In experiments on CsSnI3 (Pnma), the volume is 43.59 Å³/atom (300 K, diffraction). Within r²SCAN, α-cesium tin triiodide [Pm3̄m, no. 221] is found to have a volume of 49 Å³ per atom.

NaLiAl₂Se₄ [C222₁, no. 20] was studied in HSE06@PBE, where its computed band gap equals 3.5 eV.

A (112̄0) slab of Pb₃SSeTe [P3m1, no. 156] (6.5 Å film) was studied in HSE06@PBE, where its ionization potential equals 4.8 eV.

Within rev-vdW-DF2, a sheet of Sb2Ge3O9 [P63/m] (2 layers) is found to have an ionization potential of 5.8 eV.

MgScGe2 [Amm2] was studied in PBEsol, where its density of states within about 0.2 eV of the Fermi level equals 0.453 states/eV per atom and its mean Fermi velocity equals 4.372 10⁵ m/s.

SnSiC₂ [P4̄m2, no. 115] was studied in PBE, where its volume equals 13 Å³ per atom.

Within SCAN, a (111) slab of antifluorite magnesium germanide (11.0 Å film) is found to have an ionization potential of 3.4 eV.

An isolated sheet of ScGe₂SbSe₅ [P3m1, no. 156] (1 layer) was studied in LDA, where its mean electron mass equals 0.40 electron masses.

molybdenum phosphide [P3m1, no. 156] (under +2.4% of biaxial strain in the (0001) plane) was studied in PBEsol, where its density of states within about 0.4 eV of the Fermi level equals 0.434 states/eV per atom.

Within r²SCAN+D3(BJ), NaLi₅Cl₄Br₂ [C2/m, no. 12] (remark: doubtful: it includes the strain energy of another functional's geometry) is found to have an energy of mixing from Li3Cl2Br and Na3Cl2Br in the Immm structure of 9.820 meV/atom.

A thin (001)-oriented layer of zirconium monocarbide (about 9 Å thick, with Ti for the outermost Zr) was studied in RPBE, where its density of states within about 0.2 eV of the Fermi level equals 0.156 states/eV per atom.

A (010) slab of RhPtO₄ [Cmmm, no. 65] (6.4 Å film) was studied in PBE, where its work function equals 6.5 eV.

Within HSE06, the P_S defect in a sheet of MoSTe (14.3% P) (remark: doubtful) is found to have an electron affinity of 4.1 eV.

Within optB86b-vdW, the C_N defect in tungsten mononitride [P3m1, no. 156] (under +1.2% of biaxial strain in the (0001) plane, 1 in 18) is found to have a density of states within about 0.4 eV of the Fermi level of 0.515 states/eV per atom.

Within HSE06@PBE, the (100) surface of CsO3Cl [Pmn21] (9.8 Å film) is found to have an electron affinity of 0.8 eV.

Within LDA, Ge₅STe₄ [Cm, no. 8] is found to have an energy of formation of -0.1 eV per atom.